{"compound": "Hf₂TiSe₆", "space_group": "Immm", "method": "DFT-PBE", "net magnetization [μB per atom]": 0.1}
{"compound": "LaZn2SnAs", "space_group": "P4/nmm", "method": "WC", "formation energy per atom [eV atom⁻¹]": -0.5}
{"compound": "HfSi2C3", "space_group": "P63mc", "method": "DFT-PBEsol", "lowest zone-centre optic mode frequency (negative when imaginary) [cm^-1]": -36.36}
{"compound": "Rb2S3", "space_group": "Cmc21", "method": "DFT-PBE", "electron effective mass [m_0]": 0.62}
{"compound": "RuW₂NbO₈", "space_group": "Cmmm", "system": "+4.5% strain applied along the [001] axis", "method": "DFT-PBEsol", "cell volume per atom [Å3/atom]": 11}
{"compound": "PbSi5Ge6", "space_group": "P3m1", "method": "DFT-r2SCAN", "cell volume per atom [Å3/atom]": 23}
{"compound": "silver chromium disulfide", "space_group": "R3m", "system": "+2% strain applied along the [0001] axis", "method": "DFT-PBEsol", "net magnetization [μB per atom]": 0.8}
{"compound": "hydrogen", "space_group": "Cmmm", "method": "PBE0", "calculated band gap [eV]": 10.6, "experimental value": "H2 (P63/mmc): band gap 14.5 eV (vacuum-ultraviolet absorption)"}
{"compound": "titanium dioxide", "space_group": "Fd3̄m", "method": "Buckingham (force field)", "cell volume per atom [Å3/atom]": 25, "experimental value": "TiO2 (P42/mnm): volume 10.41 Å³/atom (diffraction)"}
{"compound": "In3Ga2P2As3", "space_group": "R3m", "system": "+1% biaxial strain in the (0001) plane", "method": "SevenNet-0 (machine-learned potential)", "energy difference ΔE with respect to the unstrained lattice [meV per atom]": 1.526, "mean in-plane normal stress in the tension-positive convention [GPa]": 0.932}
{"compound": "GeSi₃O₈", "space_group": "C2", "system": "-2% (100) biaxial strain", "method": "HSE06@PBE", "calculated band gap [eV]": 6.9}
{"compound": "half-Heusler NbCoSb", "method": "DFT-PBEsol", "remark": "doubtful: the average over energy may be far from the value at the Fermi level itself, and can even change the other way", "density of states N(E) averaged over approximately EF ± 0.2 eV [states/eV per atom]": 1.533}
{"compound": "Sc₂Pt₈GaSb", "space_group": "R3m", "system": "keeping the Lu₂Pt₈GaSb lattice", "method": "r2SCAN+rVV10", "density of states N(E) averaged over approximately EF ± 0.4 eV [states/eV per atom]": 0.422}
{"compound": "Au₄GaPb", "space_group": "R3", "system": "under 6 GPa pressure", "method": "DFT-PBEsol", "density of states N(E) averaged over approximately EF ± 0.2 eV [states/eV per atom]": 0.325}
{"compound": "Mo4SSe5Te2", "space_group": "P3m1", "method": "PET-OMat-S+D3(BJ) (machine-learned potential)", "cell volume per atom [Å3/atom]": 20}
{"compound": "HfMoN₂", "space_group": "C2/m", "method": "LDA (VWN)", "density of states N(E) averaged over approximately EF ± 0.4 eV [states/eV per atom]": 0.340}
{"compound": "Ir₁₁Ni", "space_group": "P6̄m2", "system": "+1.2% strain applied along the [11̄00] axis", "method": "optB88-vdW", "density of states N(E) averaged over approximately EF ± 0.4 eV [states/eV per atom]": 1.333}
{"compound": "cubic YSn₃", "method": "WC", "cell volume per atom [Å3/atom]": 25}
{"compound": "Bi4O4SeTe", "space_group": "C2/m", "method": "DFT-r2SCAN", "hole effective mass mh* harmonically averaged over directions [m_0]": 0.392}
{"compound": "CaMgGe", "space_group": "F4̄3m", "system": "(111) biaxial strain, ε∥ = -3%, ε⊥ = 0", "method": "PBE+D3", "energy difference ΔE with respect to the unstrained lattice [meV per atom]": 15.83, "mean in-plane normal stress in the tension-positive convention [GPa]": -3.571}
{"compound": "TaReSi", "space_group": "Ima2", "method": "DFT-r2SCAN", "unit-cell edge length a [Å]": 6.989, "lattice constant b [Å]": 11.52, "cell length c [Å]": 6.674, "ρ [g/cm3]": 14.66, "mean nearest-neighbour (NN) spacing [Å]": 2.527, "shortest center-to-vertex distance in the Re coordination polyhedron [Å]": 2.419, "experimental value": "a = 6.972, b = 11.574, c = 6.657 Å (orthorhombic TiFeSi type, 300 K, powder XRD, on the paper's own axes)"}
{"compound": "SrCaTi₂O₆", "space_group": "Amm2", "method": "DFT-r2SCAN", "calculated band gap [eV]": 2.5}
{"compound": "LaFeRhGe₄", "space_group": "Pnma", "method": "DFT-PBE", "unit-cell edge length a [Å]": 17.49, "lattice constant b [Å]": 4.250, "cell length c [Å]": 6.687}
{"compound": "SnSi2Ge3", "space_group": "Cm", "system": "Cm order", "method": "DFT-PBEsol", "remark": "doubtful: it includes the strain energy of another functional's geometry", "relative energy E_rel (reference: Imm2 ordering) [meV per atom]": 15.35}
{"compound": "Ge₂SeTe", "system": "freestanding sheet, +2% in-plane uniaxial strain perpendicular to the shortest lattice vector", "method": "PBE0@PBE", "ionization potential [eV]": 4.7}
{"compound": "Co₅Ni₃SiGe₃", "space_group": "P3m1", "system": "under 4 GPa pressure", "method": "DFT-PBEsol", "net magnetization [μB per atom]": 0.1}
{"compound": "strontium aluminum niobate", "space_group": "P4/mmm", "system": "(100) biaxial strain, ε∥ = -3%, ε⊥ = 0", "method": "DFT-r2SCAN", "mean nearest-neighbour (NN) spacing [Å]": 2.029, "shortest center-to-vertex distance in the O coordination polyhedron [Å]": 1.861, "distance from O to its farthest first-shell neighbor [Å]": 1.965}
{"compound": "Ga7AlSb3As5", "space_group": "Cm", "method": "DFT-PBEsol", "calculated band gap [eV]": 0.0}
{"compound": "boron nitride", "space_group": "Fmm2", "method": "PET-MAD-S 1.6 (machine-learned potential)", "remark": "doubtful: it includes the strain energy of another functional's geometry", "relative total energy (P63/mmc phase taken as zero) [meV per atom]": -7.14}
{"compound": "Cu₂SiO₄", "space_group": "I4̄2m", "method": "DFT-r2SCAN", "remark": "not the ground state", "net magnetization [μB per atom]": 0.3}
{"compound": "LaPb₃", "space_group": "Pm3̄m", "system": "keeping the LaSn₃ lattice", "method": "DFT-PBEsol", "remark": "doubtful", "density of states N(E) averaged over approximately EF ± 0.2 eV [states/eV per atom]": 0.627, "average vF [10⁵ m/s]": 5.659}
{"compound": "NiTi₃", "space_group": "R3̄m", "method": "DFT-PBEsol", "ρ [g/cm3]": 5.629, "mean nearest-neighbour (NN) spacing [Å]": 2.630, "unit-cell edge length a [Å]": 2.837, "cell length c [Å]": 25.68, "mean first-shell distance at the Ti site [Å]": 2.744}